Task: estimate the PBE result for Fe3Co [C2/m, #12].
Answer: magnetization M 0.00 μB per atom
Experimentally, Fe3Co (phase not stated) has a saturation moment per atom of 2.5 μB (approximate peak value of Fe-Co alloys near this composition).

Q: What does PBE give for Ag2RhMn [Fm-3m, #225] (under an applied pressure of 3 GPa)?
A: The electronic density of states near the Fermi level (within about 0.2 eV) is 0.433 states/eV per atom, the avg. Fermi velocity vF is 4.673 10⁵ m/s, the spin polarization ratio near the Fermi energy is -28.74 % and the maximum site-projected spin moment is 4.029 Bohr magnetons.

Q: What does PBEsol give for AlGaInP3 [P3m1, #156] ((0001)-plane biaxial strain: +2%)?
A: The mean atomic volume is 22.6 Å³ per atom.

Task: estimate the LDA result for AgAl [R-3m] (+2.4% biaxial strain in the (0001) plane).
Answer: electronic density of states near the Fermi level (within about 0.2 eV) 0.344 states/eV per atom, avg. Fermi velocity vF 10.40 10⁵ m/s, elastic strain energy 10.29 meV/atom and mean in-plane stress σ∥ (positive = tensile) 4.240 GPa

Q: What does PBE give for LaSb2FeO6 [R3, #146] (under an applied pressure of 7.5 GPa)?
A: The magnetization M is 0.50 μB per atom.

Task: estimate the PET-MAD-S 1.6 (machine-learned potential) result for PbCu2MgTe4 [I-4, #82].
Answer: Hill shear modulus 12.47 GPa, VRH Young's modulus 34.05 GPa, elastic constant C11 53.24 GPa, elastic constant C12 37.11 GPa, elastic constant C13 37.18 GPa and elastic constant C33 50.53 GPa

Q: What does MACE-MPA-0+D3(BJ) (machine-learned potential) give for β-Sn3N4?
A: The lowest optical phonon frequency at Γ (imaginary shown as negative) is -79.51 1/cm.

Q: What does PBE give for RuPdGe [P4/nmm] (+1.5% biaxial strain in the (001) plane)?
A: The electronic density of states near the Fermi level (within about 0.2 eV) is 1.198 states/eV per atom, the spin polarization ratio near the Fermi energy is -5.76 %, the maximum site-projected spin moment is 0.390 Bohr magnetons, the elastic strain energy is 1.929 meV/atom and the mean in-plane stress σ∥ (positive = tensile) is 1.356 GPa.

Task: estimate the LDA result for SnTiO4 [Pnc2, #30] (remark: doubtful).
Answer: orientationally averaged effective hole mass (harmonic average) 2.305 m0

Task: estimate the SevenNet-0 (machine-learned potential) result for Al2CdSe2Te2 [C2, #5] ((001)-plane biaxial strain: +1.5%).
Answer: elastic strain energy 2.314 meV/atom and mean in-plane stress σ∥ (positive = tensile) 0.808 GPa

Q: What does HSE06@PBE give for GaZn2AgO4 [P2/m, #10]?
A: The calculated electronic band gap is 1.91 eV.

Task: estimate the r2SCAN result for AlN ((0001)-plane biaxial strain: +0.75%).
Answer: perpendicular strain ε⊥ along the (0001) normal -0.417 %

Q: What does MACE-MPA-0 (machine-learned potential) give for ReSnS3Se [P3m1, #156] (remark: doubtful: it includes the strain energy of another functional's geometry)?
A: The ΔEf is -0.08 eV atom⁻¹.

Q: What does optB88-vdW give for tetragonal WSrO4 (+1.2% uniaxial deformation along [001])?
A: The electron effective mass m* is 2.96 m0.

Q: What does PBEsol give for NaCl-type ErP?
A: The electronic density of states near the Fermi level (within about 0.2 eV) is 7.862 states/eV per atom, the avg. Fermi velocity vF is 0.394 10⁵ m/s, the spin polarization ratio near the Fermi energy is -95.97 % and the maximum site-projected spin moment is 2.638 Bohr magnetons.
When it is measured, the ordered moment is 5.7 μB (for Er, at a low temperature, by neutron diffraction).

Q: What does SevenNet-l3i5 (machine-learned potential) give for AuNi3 [R-3m, #166]?
A: The bulk elastic modulus is 171 GPa.

Task: estimate the MACE-MPA-0 (machine-learned potential) result for TiNb2N3 [Immm] (+2% uniaxial strain along [001]).
Answer: elastic strain energy 2.303 meV/atom and σ (uniaxial, tension positive) 3.567 GPa

Task: estimate the PET-OMat-S (machine-learned potential) result for AgNaB2C2 [P-3m1, #164] (remark: without LO-TO splitting).
Answer: highest-frequency Γ mode without LO–TO splitting 1015 1/cm

Q: What does r2SCAN give for ordered Hf0.5Zr0.5WMo [Imm2, #44]?
A: The mean atomic volume is 18.2 Å³ per atom.

Q: What does PBEsol give for Sn3Pb3S5Se [Cm, #8] ((001)-plane biaxial strain: -1.5%)?
A: The mean atomic volume is 24.8 Å³ per atom.

Q: What does rigid-ion Morse (force field) give for ordered Mg0.5Zn0.5Sn0.5Si0.5O3 [R3, #146] (remark: without LO-TO splitting)?
A: The highest-frequency Γ mode without LO–TO splitting is 831 1/cm.

Task: estimate the LDA result for MgZnSe2 [R3m] (+1.5% uniaxial strain along [11-20]) (remark: doubtful: it includes the strain energy of another functional's geometry).
Answer: elastic strain energy 2.583 meV/atom

Task: estimate the r2SCAN result for ordered ZnS0.375Se0.625 [R3m, #160].
Answer: length of lattice vector a 3.932 angstrom, c-axis lattice parameter 77.09 angstrom, calculated density 4.894 g cm⁻³ and mean nearest-neighbour (NN) spacing 2.387 angstrom

Task: estimate the r2SCAN+rVV10 result for marcasite-type RuAs2 [Pnnm, #58].
Answer: Hill shear modulus 121.8 GPa, VRH Young's modulus 294.6 GPa, polycrystalline Poisson's ratio ν (Hill average) 0.209, polycrystalline P-wave velocity 6.312 km s⁻¹ and vt (polycrystal) 3.830 km s⁻¹